perovskite SrBiO3
functional: r2SCAN meta-GGA
average volume per atom: 15.6 Å³ per atom
expt.: volume = 15.38 Å³/atom (diffraction)

diiron trioxide (Fe2O3) (R-3c, rhombohedral), +1.6% isotropic strain within the (0001) plane
functional: DFT (PBEsol)
remark: doubtful: the run may have ended in a false, metastable or unconverged electronic or spin state
average volume per atom: 8.7 Å³ per atom
expt.: unstrained Fe2O3 (R-3c): volume = 10.06 Å³/atom (diffraction)

ZnCdCuO3 (P4mm, tetragonal)
functional: rev-vdW-DF2
average volume per atom: 13.0 Å³ per atom

WMo3S6Se2 (Pm, monoclinic), +1% uniaxial strain parallel to [010]
functional: r²SCAN+D3(BJ)
average volume per atom: 18.7 Å³ per atom

Sc2Se2Te (R3m, rhombohedral)
functional: MACE-MPA-0+D3(BJ) (machine-learned potential)
average volume per atom: 24.3 Å³ per atom

cubic CsPbF3 (Pm-3m), +0.75% biaxial strain in the (001) plane
functional: PBE+D3
average volume per atom: 23.5 Å³ per atom
expt.: unstrained CsPbF3 (Pm-3m): volume = 22.12 Å³/atom (diffraction)

TiMo3N4 (P2/m, monoclinic), -1.6% isotropic strain within the (100) plane
functional: MACE-MPA-0 (machine-learned potential)
average volume per atom: 9.8 Å³ per atom

GeBi3SbS7 (P3m1, trigonal)
functional: rev-vdW-DF2
average volume per atom: 24.7 Å³ per atom

SnSi6C7 (R3m, rhombohedral), at p = 4 GPa
functional: PET-OMat-S (machine-learned potential)
average volume per atom: 11.0 Å³ per atom

ordered CdSe0.5Te0.5 (P3m1, trigonal), +0.75% isotropic strain within the (0001) plane
functional: SevenNet-l3i5 (machine-learned potential)
average volume per atom: 33.5 Å³ per atom

NiAg2Cu4 (I4mm, tetragonal), at p = 16 GPa
functional: DFT (PBEsol)
average volume per atom: 11.7 Å³ per atom

Sb2SeTe2 (R3m, rhombohedral), +2% uniaxial strain parallel to [11-20]
functional: vdW-DF-cx
average volume per atom: 31.1 Å³ per atom
expt.: unstrained Sb2SeTe2 (R-3m): volume = 30.32 Å³/atom (302 K, diffraction)

FeSbI (Pmn21, orthorhombic)
functional: DFT (PBE)
average volume per atom: 23.2 Å³ per atom

ScInGa2Se6 (P-3m1, trigonal)
functional: SevenNet-l3i5 (machine-learned potential)
average volume per atom: 26.2 Å³ per atom

Ba2SnZrO6 (P4/mmm, tetragonal)
functional: DFT (PBE)
average volume per atom: 14.9 Å³ per atom

ordered SnS0.5Se0.5 (Pmm2, orthorhombic), -0.75% uniaxial strain parallel to [001]
functional: DFT (PBE)
average volume per atom: 26.8 Å³ per atom